| compound | space group | system | method | remark | calculated Eg [eV] | observed |
|---|---|---|---|---|---|---|
| LiH | Fm-3m | - | HSE06 | - | 4.0 | - |
| InGa2PSb2 | P3m1 | - | PBE+D3(BJ) | - | 0.0 | - |
| NaCl-type barium sulfide(110) surface | - | 9.1-Å-thick slab | PBEsol | - | 2.0 | bulk BaS (Fm-3m): band gap 3.81 eV (an indirect gap, at an unstated temperature) |
| InAlGaN3 | Cm | - | HSE06@PBE | - | 2.4 | - |
| ScGaAl2P4 | Pm | - | rSCAN | - | 1.8 | - |
| PtNiAl2(110) surface | P4/mmm | 10.5-Å-thick slab | PBEsol | - | 0.0 | - |
| tetragonal hafnium oxide(100) surface | - | 5.4-Å-thick slab | HSE06@PBE | - | 4.3 | bulk HfO2 (phase not stated): band gap 5.8 eV (approximate) |
| W4MoS10 | Cm | 2D sheet, 1L nanosheet | HSE06+D3(BJ)-ATM | - | 2.4 | - |
| rock-salt SnTe | Fm-3m | (001) surface, 18.9 Å film | HSEsol | doubtful: the step to a band edge, which was taken from another method's bands, may not hold here | 0.4 | bulk SnTe (rock salt, Fm-3m): band gap 0.18 eV |
| rock-salt PbSe | Fm-3m | (110) surface, 13.1 Å film | PBEsol | - | 0.9 | bulk PbSe (halite, Fm-3m): band gap 0.27 eV |
| Mg5ZnO6 | Cmmm | - | LDA | - | 2.8 | - |
| SnBi | I-4m2 | (100) surface, 18.6 Å film | r²SCAN | - | 0.0 | - |
| T2-phase sodium niobate | - | - | r2SCAN0 | - | 4.0 | NaNbO3 (Pbcm): band gap 3.26 eV |
| α-tin(110) surface | - | H-terminated 4.7 Å slab | LDA | - | 1.3 | bulk Sn (α, Fd-3m): band gap 0.0 eV (0 K) |
| indium monoselenide (InSe) | R3m | 2D sheet, 2 layers thick | PBE0@PBE | - | 2.3 | InSe (layered, R3m): band gap 1.25 eV (few layers, 300 K, photocurrent spectroscopy) |
| GeSiN2 | I-42d | - | r2SCAN+SOC | - | 0.0 | - |